First-principles data

HSEsol gives triclinic BaSrPrNbO₆ (P1̄) (remark: 4f levels left out) a computed smallest valence-to-conduction band separation at the same k-point of 4.76 eV and a computed band gap in the presence of spin-orbit coupling of 4.64 eV. HSE06 predicts that Ga3O3(AsO4) (R3m) has a computed smallest valence-to-conduction band separation at the same k-point of 4.68 eV. HSE06 gives Zn2Mn2Nb2O9 (P-3c1) a computed smallest valence-to-conduction band separation at the same k-point of 3.33 eV. HSE06 gives monoclinic KAgP₂O₆ (P2₁/c) a computed smallest valence-to-conduction band separation at the same k-point of 4.84 eV, a computed band gap in the presence of spin-orbit coupling of 4.79 eV, a density of 3.29 g/cm³ and an energy relative to the most stable decomposition products of -8 meV/atom. HSE06 predicts that tetragonal CuMg₂GaSe₄ (I4̄2m) has a computed smallest valence-to-conduction band separation at the same k-point of 2.21 eV and a computed band gap in the presence of spin-orbit coupling of 2.15 eV. HSE06 gives tetragonal Li₂BeGeO₄ (I4̄) a computed smallest valence-to-conduction band separation at the same k-point of 6.53 eV and a computed band gap in the presence of spin-orbit coupling of 6.53 eV. HSE06 gives cubic Ba₂HfTiO₆ (Fm3̄m) a computed smallest valence-to-conduction band separation at the same k-point of 3.99 eV and a computed band gap in the presence of spin-orbit coupling of 3.96 eV. As measured, BaHf0.5Ti0.5O3 (alloy, amorphous) has an optical gap of 4.6 eV (film, direct allowed transition fit, spectroscopic ellipsometry). HSE06 gives Ba3SrNb2O9 (P63/mmc) a computed smallest valence-to-conduction band separation at the same k-point of 4.96 eV. HSE06 gives rhombohedral ScCrO₃ (R3c) a computed smallest valence-to-conduction band separation at the same k-point of 4.62 eV. HSE06 gives cubic Rb₂AgErCl₆ (Fm3̄m) (remark: 4f levels left out) a computed smallest valence-to-conduction band separation at the same k-point of 5.71 eV. HSE06 gives monoclinic AgCd₂InS₄ (Cm) a computed smallest valence-to-conduction band separation at the same k-point of 1.23 eV. HSE06 predicts that rhombohedral Ba₃Y₄O₉ (R3) has a computed smallest valence-to-conduction band separation at the same k-point of 5.18 eV and a density of 5.59 g/cm³. Measurements on it find a band gap of 5.59 eV (powder, diffuse reflectance). r2SCAN predicts that KZnAs (P63/mmc) has a computed smallest valence-to-conduction band separation at the same k-point of 0.84 eV. HSE06 predicts that LuMoO4 (C2/c) has a computed smallest valence-to-conduction band separation at the same k-point of 1.56 eV, a density of 7.90 g/cm³ and an energy relative to the most stable decomposition products of 21 meV/atom. HSE06 predicts that trigonal BaZn₂As₂ (P3̄m1) has a computed smallest valence-to-conduction band separation at the same k-point of 1.04 eV. HSE06 predicts that BaNd2NiO5 (Immm) (remark: 4f levels left out) has a computed smallest valence-to-conduction band separation at the same k-point of 3.66 eV. HSE06 gives tetragonal ZnGa₂TiN₄ (I4̄2m) a computed smallest valence-to-conduction band separation at the same k-point of 4.49 eV and a computed band gap in the presence of spin-orbit coupling of 4.00 eV. HSE06 predicts that rhombohedral Ag₆ScF₁₂ (R3̄) has a computed smallest valence-to-conduction band separation at the same k-point of 0.25 eV. HSE06 predicts that hexagonal RbSnIO₆ (P6₃22) has a computed smallest valence-to-conduction band separation at the same k-point of 4.40 eV and a computed band gap in the presence of spin-orbit coupling of 4.25 eV. HSE06 gives tetragonal CdIn₂Se₄ (I4̄2m) a computed smallest valence-to-conduction band separation at the same k-point of 1.66 eV and a computed band gap in the presence of spin-orbit coupling of 1.53 eV. In the lab, CdIn2Se4 (P-42m) shows a band gap of 1.55 eV (photocurrent spectral response in a photoelectrochemical cell). In the lab, CdIn2Se4 (α, P-42m) shows a smallest direct gap of 1.73 eV (absorption edge). HSE06 predicts that orthorhombic PbSe (Cmcm) has a computed smallest valence-to-conduction band separation at the same k-point of 1.33 eV. Experiment gives PbSe (rocksalt, Fm-3m) a smallest direct gap of 0.29 eV (300 K, direct). HSE06 gives Na2PdSe2 (Cmc21) a computed smallest valence-to-conduction band separation at the same k-point of 2.13 eV and a computed band gap in the presence of spin-orbit coupling of 1.52 eV. HSE06 predicts that corundum-type Mg₄Nb₂O₉ has a computed smallest valence-to-conduction band separation at the same k-point of 5.38 eV, a density of 4.41 g/cm³ and an energy relative to the most stable decomposition products of -21 meV/atom. HSE06 gives HP-Bi₂O₃ (P31c) a computed smallest valence-to-conduction band separation at the same k-point of 2.63 eV. Measurements on Bi2O3 (β, tetragonal, P-421c) find a band gap of 2.58 eV.